{"formula": "CaZr₂Ag₂", "sg": "I4/mmm", "case": "on the lattice of CaZr2Pt2", "xc": "r²SCAN+SOC", "N(E) within ~0.2 eV of EF [states/eV per atom]": 1.318}
{"formula": "Ca₂Zn₂SiAl", "sg": "P-6m2", "xc": "SG4", "N(E) within ~0.2 eV of EF [states/eV per atom]": 0.470}
{"formula": "TiNbMoSi₆", "sg": "P2", "xc": "r²SCAN+SOC", "N(E) within ~0.2 eV of EF [states/eV per atom]": 0.308}
{"formula": "LaScCu₂", "sg": "P4/mmm", "case": "on the lattice of LaScZn2", "xc": "BEEF-vdW", "N(E) within ~0.2 eV of EF [states/eV per atom]": 1.037, "average Fermi velocity [10⁵ m/s]": 3.302}
{"formula": "BaPdInSi₂", "sg": "I4mm", "xc": "r²SCAN+SOC", "N(E) within ~0.2 eV of EF [states/eV per atom]": 0.325}
{"formula": "Zr₄CN₃", "sg": "Cmmm", "xc": "DFT (LDA)", "N(E) within ~0.2 eV of EF [states/eV per atom]": 0.289}
{"formula": "CoBiS", "sg": "Pmn21", "case": "+1.5% biaxial strain in the (010) plane", "xc": "r²SCAN+SOC", "N(E) within ~0.2 eV of EF [states/eV per atom]": 0.261, "E_strain [meV per atom]": 4.637, "average in-plane stress (tensile positive) [GPa]": 2.695}
{"formula": "LaCuSi", "sg": "P6₃/mmc", "xc": "DFT (r2SCAN)", "N(E) within ~0.2 eV of EF [states/eV per atom]": 0.399}
{"formula": "L21 HfPd₂Sn", "xc": "hybrid DFT (HSE06)", "N(E) within ~0.2 eV of EF [states/eV per atom]": 0.280, "average Fermi velocity [10⁵ m/s]": 7.053}
{"formula": "NbPS", "sg": "Immm", "xc": "r²SCAN+D3(BJ)+SOC", "N(E) within ~0.2 eV of EF [states/eV per atom]": 0.515}
{"formula": "HfZrTa₂Si₂", "sg": "I4mm", "xc": "r²SCAN+SOC", "N(E) within ~0.2 eV of EF [states/eV per atom]": 0.421}
{"formula": "AgCu2InSe4", "sg": "I-42m", "case": "on the lattice of AgCd2InSe4", "xc": "DFT (r2SCAN)", "N(E) within ~0.2 eV of EF [states/eV per atom]": 0.906}
{"formula": "Mg₄NiZn₃", "sg": "P4/mmm", "xc": "DFT (r2SCAN)", "N(E) within ~0.2 eV of EF [states/eV per atom]": 0.335}
{"formula": "NiAs-type AlAs", "xc": "DFT (PBEsol)", "N(E) within ~0.2 eV of EF [states/eV per atom]": 0.213, "average Fermi velocity [10⁵ m/s]": 6.379, "energy difference ΔE with respect to the zincblende phase [meV per atom]": 172.4}
{"formula": "body-centered cubic Mo", "case": "-1.5% uniaxial strain along [001]", "xc": "DFT (r2SCAN)", "N(E) within ~0.2 eV of EF [states/eV per atom]": 0.574, "average Fermi velocity [10⁵ m/s]": 8.322, "direction-averaged Drude plasma frequency [eV]": 8.717, "Drude plasma frequency for light polarized in the basal plane [eV]": 8.684, "unscreened plasma frequency along c [eV]": 8.783, "(ρλ)_avg over directions [10⁻¹⁶ Ω m²]": 6.193, "experimental value": "Mo (Im-3m): product of resistivity and mean free path = 6.2 10⁻¹⁶ Ω m² (film, 295 K, by Fuchs' model, Fuchs-Sondheimer fit of resistivity against thickness); unstrained Mo (Im-3m): plasma energy = 5.78 eV (from infrared Drude fit, optical), plasma energy = 7.46 eV (Drude fit by eye to infrared optical constants)"}
{"formula": "Ta₅NbRh₂", "sg": "P-4m2", "xc": "HSE12+SOC", "N(E) within ~0.2 eV of EF [states/eV per atom]": 0.291}
{"formula": "Mn₅Fe", "sg": "Cmmm", "xc": "DFT (PBEsol)", "remark": "doubtful", "N(E) within ~0.2 eV of EF [states/eV per atom]": 1.167, "spin polarisation of the electronic states near the Fermi level [%]": -5.65, "maximum atom-resolved spin moment [μB]": 1.513}
{"formula": "MgHfNi4", "sg": "F-43m", "xc": "hybrid DFT (HSE06)", "N(E) within ~0.2 eV of EF [states/eV per atom]": 0.501}
{"formula": "YPtAs", "sg": "P-6m2", "xc": "DFT (r2SCAN)", "N(E) within ~0.2 eV of EF [states/eV per atom]": 0.361, "average Fermi velocity [10⁵ m/s]": 5.457, "direction-averaged Drude plasma frequency [eV]": 3.990, "Drude plasma frequency for light polarized in the basal plane [eV]": 3.831, "unscreened plasma frequency along c [eV]": 4.291, "(ρλ)_avg over directions [10⁻¹⁶ Ω m²]": 19.91}
{"formula": "HfTaAlC", "sg": "P-6m2", "case": "on the lattice of TiTaAlC", "xc": "HSEsol", "N(E) within ~0.2 eV of EF [states/eV per atom]": 0.225}
{"formula": "Nb₃VP₄", "sg": "P3m1", "xc": "HISS", "N(E) within ~0.2 eV of EF [states/eV per atom]": 0.452}
{"formula": "Ba2Au2Sn", "sg": "Immm", "case": "+3% biaxial strain in the (100) plane, other dimensions held", "xc": "AM05", "N(E) within ~0.2 eV of EF [states/eV per atom]": 0.376}
{"formula": "Na2PdO2", "sg": "R-3m", "xc": "r²SCAN+rVV10", "N(E) within ~0.2 eV of EF [states/eV per atom]": 0.512}
{"formula": "HfPd", "sg": "Cmcm", "xc": "DFT (PBEsol)", "N(E) within ~0.2 eV of EF [states/eV per atom]": 0.668, "average Fermi velocity [10⁵ m/s]": 3.160}